Calculated properties

DFT (r2SCAN) gives HfSi₃O₈ (P2) ((001) plane strained biaxially by -1.5%) a theoretical direct band gap of 5.585 eV.
When unstrained GaPO4 (P3121) is measured, the band gap is 7.1 eV. mBJ predicts that low-cristobalite gallium(III) phosphate (+1.6% uniaxial deformation along [010]) has a theoretical bandgap energy of 7.63 eV.
SevenNet-l3i5 (machine-learned potential) predicts that ScAlSi₂O₇ (C2) (remark: without LO-TO splitting) has a highest optical phonon frequency at Γ of 1061 1/cm.
PET-MAD-S 1.6 (machine-learned potential) gives ZnSn₅Se₆ (Cmm2) a volume of 27.4 A^3/atom.
DFT (PBEsol) gives Mn₃AlC (Pm3̄m) (remark: without LO-TO splitting) a highest optical phonon frequency at Γ of 764 1/cm.
DFT (LDA) gives half-Heusler lithium zinc phosphide a shear modulus (VRH average) of 59.07 GPa, a polycrystalline Young's modulus (Hill) of 141.0 GPa, a C11 of 144.6 GPa, a C12 of 42.57 GPa and a C44 of 65.14 GPa.
DFT (PBEsol) predicts that WNbCSi (R3m) ((0001) plane strained biaxially by +3.6%) has a volume of 13.7 A^3/atom.
DFT (LDA) predicts that GaTaS₂Se₂ (P2/m) (remark: doubtful: it includes the strain energy of another functional's geometry) has a heat of formation of -0.70 eV per atom.